DFT results

hexagonal Laves phase LaOs2 was studied in BLYP, where its net magnetic moment μ equals 0.00 Bohr magnetons per atom. Within vdW-DF3-opt2, orthorhombic terbium manganite (remark: in its own antiferromagnetic order; 4f moments left out) is found to have a net magnetic moment μ of 0.00 Bohr magnetons per atom. Within optB86b-vdW, EuGa2Se4 (space group No. 70) is found to have a net magnetic moment μ of 0.00 Bohr magnetons per atom. Within AM05, CaC2-type potassium superoxide is found to have a net magnetic moment μ of 0.33 Bohr magnetons per atom. Within vdW-DF2, Cu2Sb-type dimanganese antimonide is found to have a net magnetic moment μ of 0.42 Bohr magnetons per atom. In the lab, it shows a saturation moment per atom of 0.553 μB (polycrystal, SQUID magnetometry). Within PBE+D3, ErFeO3 orthoferrite (remark: in its own antiferromagnetic order; 4f moments left out) is found to have a net magnetic moment μ of 0.00 Bohr magnetons per atom. Within r²SCAN, perovskite potassium nickel trifluoride (space group No. 221) (remark: in its own antiferromagnetic order) is found to have a net magnetic moment μ of 0.00 Bohr magnetons per atom. Within LDA, Ba2NiWO6 (space group Fm-3m) (remark: in its own antiferromagnetic order) is found to have a net magnetic moment μ of 0.00 Bohr magnetons per atom. UO2 (space group Fm-3m) was studied in B3LYP (remark: in its own antiferromagnetic order), where its net magnetic moment μ equals 0.00 Bohr magnetons per atom. Within HSEsol, LuCo3B2 (space group No. 191) is found to have a net magnetic moment μ of 0.05 Bohr magnetons per atom. full-Heusler Rh2MnSn was studied in revPBE (remark: in its own antiferromagnetic order), where its net magnetic moment μ equals 0.00 Bohr magnetons per atom. Measurements on it find a saturation moment per atom of 0.775 μB (L2_1). Within PBE0, trirutile cobalt antimonate (remark: in its own antiferromagnetic order) is found to have a net magnetic moment μ of 0.00 Bohr magnetons per atom.